Simulation summary

crystal & space group & case & method & ΔE$_f$ [eV atom⁻¹] & measured \\
\hline
hexagonal HfCrB$_4$ & P6/mmm & - & r²SCAN & -0.68 & - \\
monoclinic Ge$_2$Te$_3$ & C2/c & - & HSEsol & -0.04 & - \\
Sc3AuN & Imma & - & r²SCAN & -1.33 & - \\
Na3VO4 & Pmn21 & - & r²SCANh & -2.35 & Na3VO4 (phase not stated): formation enthalpy -420 kcal/mol (298 K) \\
tetragonal CoGa$_3$ & P4$_2$/mnm & - & revTPSS & -0.30 & formation enthalpy -117.6 kJ/mol (powder, 298 K, direct synthesis calorimetry) \\
orthorhombic BaH(OH) & Pnma & - & r²SCAN & -1.47 & - \\
KHfTe2 & R-3m & no spin & r²SCAN+rVV10 & -1.05 & - \\
orthorhombic CuGa$_3$P$_2$Se$_2$ & Cmm2 & - & HSE & -0.53 & - \\
tetragonal Zr$_4$NiZn & P4/mmm & - & r²SCAN & -0.23 & - \\
La4O4TeS2 & Amm2 & - & r²SCAN & -3.07 & - \\
monoclinic RbAg$_3$Te$_2$ & C2/m & - & r²SCAN+rVV10 & -0.45 & - \\
rhombohedral Pt$_2$Te$_3$ & R$\bar{3}$m & - & r²SCAN+rVV10 & -0.41 & - \\
cubic Ti$_3$Co$_5$ & Im$\bar{3}$m & - & r²SCAN & -0.24 & - \\
laurionite-type barium hydroxide iodide & - & - & r²SCAN & -2.07 & - \\
Ag$_{2}$CdGeS$_{3}$Se & Cm & - & r²SCAN+rVV10 & -0.40 & - \\
rhombohedral As$_3$Te$_2$ & R$\bar{3}$m & - & r²SCAN+rVV10 & 0.07 & - \\
KPdP & P21/c & - & r²SCAN & -0.58 & - \\
rhombohedral Li$_4$CuGa$_3$ & R3m & - & r²SCAN & -0.33 & - \\
orthorhombic TaW & Imma & - & r²SCAN & -0.11 & - \\
Li3MgGe & R3m & - & r²SCAN+rVV10 & -0.28 & - \\
cubic Rb$_2$KAlF$_6$ & Fm$\bar{3}$m & - & r²SCAN & -3.44 & - \\
cubic Y$_6$ScS$_8$ & Fm$\bar{3}$m & - & r²SCAN+rVV10 & -2.36 & - \\
indium vanadate-III & - & - & r²SCAN & -2.28 & - \\
orthorhombic LaGaBiSb & C222$_1$ & - & r²SCAN & -0.76 & - \\